We ran HSE on CaN5Zr4 (space group I4/m) and found that its volume is 12.2 Å³/atom.
We ran optB88-vdW on Cd3S2Te2Zn (space group R3m) (ε_biax = +0.5% in the (0001) plane) and found that its volume is 29.7 Å³/atom.
Measurements on Bi (R-3m) find a volume of 35.38 Å³/atom (diffraction). We ran HSE on Bi (space group I4/mmm) and found that its volume is 30.2 Å³/atom.
We ran PET-MAD-S 1.6 (machine-learned potential) on Al2C2Hf3Ta (space group P-3m1) and found that its volume is 15.8 Å³/atom.
We ran PET-MAD-S 1.6 (machine-learned potential) on Al2AsInP2 (space group P3m1) and found that its volume is 23.0 Å³/atom.
When AlMo5 (space group Cmmm) is calculated with HSE, the volume is 15.3 Å³/atom.
When C2CuTb (space group Amm2) is calculated with GGA-PBEsol, the volume is 12.2 Å³/atom.
When Al4GdIn2Y (space group P4/mmm) is calculated with MACE-MPA-0 (machine-learned potential), the volume is 21.4 Å³/atom.
When F6KSb (space group Fm-3m) is calculated with LDA, the volume is 22.0 Å³/atom.
We ran SevenNet-l3i5 (machine-learned potential) on Ag3Cd (space group P6_3/mmc) and found that its volume is 18.7 Å³/atom.
When Au2Si (space group Fm-3m) is calculated with PET-OMat-S (machine-learned potential), the volume is 18.5 Å³/atom.
We ran MACE-MPA-0 (machine-learned potential) on Be3Cd3Se2Te4 (space group Cm) and found that its volume is 27.1 Å³/atom.
We ran optB86b-vdW on C6Nb2Si3W (space group P3m1) and found that its volume is 12.1 Å³/atom.
We ran r²SCAN+rVV10 on MoSe3Te3W2 (space group P3m1) (at 3 GPa) and found that its volume is 21.9 Å³/atom.
Experimentally, Rh3V (Pm-3m) has a volume of 13.66 Å³/atom (diffraction). When L12 Rh3V is calculated with HSE, the volume is 13.2 Å³/atom.
When AuV2 (space group C2/m) (ε_biax = +0.5% in the (100) plane) is calculated with HISS, the volume is 14.5 Å³/atom.
When Li3NpS4 (space group C2/c) is calculated with MACE-MPA-0 (machine-learned potential), the volume is 18.9 Å³/atom.
We ran HSE on NiTa7 (space group Im-3m) (ε_biax = +0.75% in the (110) plane) and found that its volume is 17.2 Å³/atom.
We ran GGA-PBEsol on NbPd6Cu (space group Amm2) (+3% biaxial strain in the (010) plane) and found that its volume is 15.0 Å³/atom.
When Ba2CuPt (space group R3m) is calculated with r²SCAN, the volume is 37.0 Å³/atom.
We ran PET-OMat-S (machine-learned potential) on InMgSb (space group R3m) (ε_biax = -2.4% in the (0001) plane) and found that its volume is 28.0 Å³/atom.
As measured, Al5Mo (P6322) has a volume of 15.43 Å³/atom (diffraction). We ran GGA-PBEsol on Al5Mo (space group P6_322) and found that its volume is 15.1 Å³/atom.
We ran SevenNet-0 (machine-learned potential) on C3Ta2Zr2 (space group C2/m) (at 4.5 GPa) and found that its volume is 13.4 Å³/atom.
We ran GFN1-xTB (tight binding) on GeSi4Sn3 (space group P3m1) (ε_biax = +1.6% in the (0001) plane) and found that its volume is 26.6 Å³/atom.